Compound & Space group & System & experimental value & Method & Result \\
\hline
CsGeBr2I & #38 & - & - & r2SCAN meta-GGA & lattice constant a 5.905 Å; lattice constant b 8.044 Å; lattice constant c 8.208 Å; density 4.193 g/cm³; mean distance to the nearest neighbour 2.907 Å \\
NbTaO5 & #6 & (001)-plane biaxial strain: +1% & - & DFT (PBEsol) & lattice constant a 3.879 Å; lattice constant b 3.894 Å; lattice constant c 6.752 Å; density 6.013 g/cm³; mean distance to the nearest neighbour 1.937 Å; shortest distance from Ta to its first shell of neighbours 1.931 Å \\
ZrTiSi4 & F222 & +3% uniaxial strain along [001] & - & DFT (PBEsol) & lattice constant a 4.889 Å; lattice constant b 8.402 Å; lattice constant c 8.988 Å; density 4.524 g/cm³; mean distance to the nearest neighbour 2.637 Å; shortest distance from Ti to its first shell of neighbours 2.667 Å \\
ordered Na1.5Li0.5ZnS2 & #44 & at 10 GPa & - & DFT (PBEsol) & lattice constant a 3.699 Å; lattice constant b 8.013 Å; lattice constant c 10.85 Å; density 3.457 g/cm³; mean distance to the nearest neighbour 2.354 Å; shortest distance from Na to its first shell of neighbours 2.448 Å \\
ordered Sn0.2Si0.8C & #156 & - & - & DFT (PBE) & lattice constant a 3.197 Å; lattice constant c 13.16 Å; density 4.149 g/cm³; mean distance to the nearest neighbour 1.915 Å; shortest distance from C to its first shell of neighbours 1.856 Å; longest distance from C to its first shell of neighbours 2.064 Å \\
SnSi2Ge3 & #44 & under uniaxial strain of -0.5% in the [001] direction & - & r2SCAN meta-GGA & lattice constant a 4.051 Å; lattice constant b 12.15 Å; lattice constant c 5.708 Å; density 4.642 g/cm³; mean distance to the nearest neighbour 2.430 Å; shortest distance from Sn to its first shell of neighbours 2.595 Å \\
InTe & Fm-3m & at 2 GPa & InTe (I4/mcm) at ambient pressure: density = 6.29 g/cm³ (298 K); InTe (cubic rocksalt, Fm-3m) at ambient pressure: a = 6.18 Å (300 K, powder X-ray diffraction) & DFT (PBEsol) & lattice constant a 6.084 Å; density 7.152 g/cm³; mean distance to the nearest neighbour 3.042 Å; shortest distance from In to its first shell of neighbours 3.042 Å; longest distance from In to its first shell of neighbours 3.042 Å; change in volume -3.727 % \\
ordered KTa0.5Nb0.5O3 & #6 & (001)-plane biaxial strain: -3% & - & DFT (PBEsol) & lattice constant a 3.886 Å; lattice constant b 3.860 Å; lattice constant c 8.322 Å; density 5.960 g/cm³; mean distance to the nearest neighbour 2.069 Å; shortest distance from K to its first shell of neighbours 2.729 Å \\
chalcopyrite ZnGeAs2 & I-42d & - & a = 5.672, c = 11.153 Å (chalcopyrite, 298 K), density = 5.327 g/cm³ (chalcopyrite, X-ray) & DFT (PBE) & lattice constant a 5.754 Å; lattice constant c 11.37 Å; density 5.079 g/cm³; mean distance to the nearest neighbour 2.481 Å; shortest distance from Zn to another atom 2.482 Å \\
ZnCuCdTe3 & #44 & under uniaxial strain of +1% in the [010] direction & - & DFT (PBEsol) & lattice constant a 4.279 Å; lattice constant b 4.352 Å; lattice constant c 18.43 Å; density 6.041 g/cm³; mean distance to the nearest neighbour 2.609 Å; shortest distance from Cd to its first shell of neighbours 2.785 Å \\
ZnPdPt3Co3 & #99 & - & - & DFT (PBEsol) & lattice constant a 2.691 Å; lattice constant c 14.50 Å; density 14.77 g/cm³; mean distance to the nearest neighbour 2.614 Å \\
GeSiCSn & Pmm2 & - & - & DFT (PBEsol) & lattice constant a 3.145 Å; lattice constant b 4.048 Å; lattice constant c 5.639 Å; density 5.353 g/cm³; mean distance to the nearest neighbour 2.107 Å \\
GeSSe & C2 & - & GeSSe (α): density = 4 g/cm³ & DFT (PBEsol) & lattice constant a 8.033 Å; lattice constant b 9.327 Å; lattice constant c 5.583 Å; density 4.053 g/cm³; mean distance to the nearest neighbour 2.287 Å \\
NbFeS2Te2 & #187 & - & - & rev-vdW-DF2 & lattice constant a 3.407 Å; lattice constant c 12.49 Å; density 6.189 g/cm³; mean distance to the nearest neighbour 2.559 Å \\
MnP-type FeAs & #62 & (001)-plane biaxial strain: +1.5% & FeAs (orthorhombic MnP-type, Pnma): a = 5.442, b = 3.373, c = 6.028 Å (300 K, Pnma setting, diffraction, on the paper's own axes); unstrained FeAs (Pnma): density = 7.83 g/cm³ (298 K) & DFT (PBEsol) & lattice constant a 5.464 Å; lattice constant b 3.267 Å; lattice constant c 5.890 Å; density 8.260 g/cm³; mean distance to the nearest neighbour 2.314 Å; shortest distance from Fe to its first shell of neighbours 2.314 Å \\
ordered Mg0.5Cd0.5CuO2 & #99 & - & - & r2SCAN+rVV10 & lattice constant a 3.893 Å; lattice constant c 6.689 Å; density 5.370 g/cm³; mean distance to the nearest neighbour 1.987 Å; shortest distance from Mg to its first shell of neighbours 1.948 Å; longest distance from Mg to its first shell of neighbours 1.948 Å \\
ZrSc2As2S2 & #47 & (010)-plane biaxial strain: +3% & - & DFT (PBEsol) & lattice constant a 5.320 Å; lattice constant b 5.233 Å; lattice constant c 5.460 Å; density 4.316 g/cm³; mean distance to the nearest neighbour 2.623 Å; shortest distance from As to its first shell of neighbours 2.616 Å \\
Na2H3CO4F & #11 & (010)-plane biaxial strain: +1% & - & r2SCAN meta-GGA & lattice constant a 5.069 Å; lattice constant b 6.159 Å; lattice constant c 7.176 Å; density 2.230 g/cm³; mean distance to the nearest neighbour 1.362 Å; shortest distance from Na to its first shell of neighbours 2.334 Å \\
cubic BaZrO3 & Pm-3m & at 8 GPa, started as Pm-3m & BaZrO3 (cubic perovskite, Pm-3m) at ambient pressure: a = 4.192 Å, density = 6.24 g/cm³ & DFT (PBEsol) & lattice constant a 4.129 Å; density 6.524 g/cm³; mean distance to the nearest neighbour 2.235 Å; shortest distance from Zr to another atom 2.064 Å \\
Nb2BiSbS4 & #164 & (0001)-plane biaxial strain: +0.5% & - & DFT (PBE) & lattice constant a 3.403 Å; lattice constant c 17.39 Å; density 6.138 g/cm³; mean distance to the nearest neighbour 2.572 Å; shortest distance from Sb to its first shell of neighbours 2.772 Å; longest distance from Sb to its first shell of neighbours 2.772 Å \\
Ni6CoMn & #123 & (001)-plane biaxial strain: -1.6% & - & DFT (PBEsol) & lattice constant a 3.431 Å; lattice constant c 7.125 Å; density 9.227 g/cm³; mean distance to the nearest neighbour 2.426 Å; shortest distance from Co to its first shell of neighbours 2.426 Å; longest distance from Co to its first shell of neighbours 2.445 Å \\
AuPbO2 & P63/mmc & +0.8% uniaxial strain along [0001] & - & DFT (PBE) & lattice constant a 3.741 Å; lattice constant c 12.54 Å; density 9.531 g/cm³; mean distance to the nearest neighbour 2.111 Å; shortest distance from O to its first shell of neighbours 2.001 Å; longest distance from O to its first shell of neighbours 2.001 Å \\
PbTiO2S & Pmm2 & - & - & DFT (PBEsol) & lattice constant a 3.738 Å; lattice constant b 4.867 Å; lattice constant c 4.373 Å; density 6.661 g/cm³; mean distance to the nearest neighbour 2.114 Å \\
Ga4InYN6 & #8 & (010)-plane biaxial strain: +3.6% & - & DFT (PBE) & lattice constant a 6.073 Å; lattice constant b 9.920 Å; lattice constant c 5.547 Å; density 5.632 g/cm³; mean distance to the nearest neighbour 2.034 Å; shortest distance from Y to its first shell of neighbours 2.273 Å \\